Computed values

According to GGA-PBE, Li4Sc5Pd4 (space group I4/mmm) has a density of 4.50 g/cm³, an energy above competing phases of 43 meV/atom, a cohesive energy of 3.74 eV/atom and a states at Fermi level of 0.74 per eV per atom.
At the r2SCAN+rVV10 level, MnC₃S (space group C2/m) shows a density of 2.76 g/cm³, an energy above competing phases of 65 meV/atom, a cohesive energy of 6.31 eV/atom and a states at Fermi level of 0.00 per eV per atom.
At the r²SCAN level, Th4Pa3Ru3 (space group Pnma) shows a magnetic moment of 0.00 μB per atom.
At the HSE level, Ta₂O₂Cl₅ (space group C2/m) shows a theoretical least direct gap of 1.99 eV.
At the r2SCAN+D4 level, SbSeOF₇ (space group P1) shows a magnetic moment of 0.00 μB per atom.
According to r²SCAN, Cs₂ZnSiTe₄ (space group C222) has a formation energy of -0.71 eV per atom.
At the GW (G0W0 from r2SCAN) level, anhydrite (CaSO4) (space group Cmcm) shows a theoretical band gap of 9.71 eV.
According to r²SCAN, TlMnSe₂ (space group P3̄m1) has a magnetic moment of 1.00 μB per atom.
At the r2SCAN+U level, MgNiO₂ (space group P4/mmm) shows a theoretical least direct gap of 3.95 eV.
According to r2SCAN+rVV10, Cs₂NbVBr₆ (space group P3̄m1) has a theoretical band gap of 1.62 eV.
At the r2SCAN+rVV10 level, yttrium oxide chloride (space group R3̄m) shows a theoretical band gap of 4.74 eV.
According to r²SCAN, K2Ag2IrO4 (space group C2/m) has a magnetic moment of 0.00 μB per atom.
According to r²SCAN, diboron trioxide (space group R3m) has a volume of 14.3 Å³ per atom. Experiment gives B2O3 (P3121) a volume of 9.05 Å³/atom (diffraction).
At the r2SCAN+rVV10 level, BaCuTe₂ (space group P2₁/c) shows a volume of 29.4 Å³ per atom.
According to HSE, Cs3YF6 (space group I4/mmm) has a theoretical least direct gap of 7.32 eV.
According to r2SCAN+D4, AsOBr₃ (space group Pnma) has a formation energy of -0.50 eV per atom.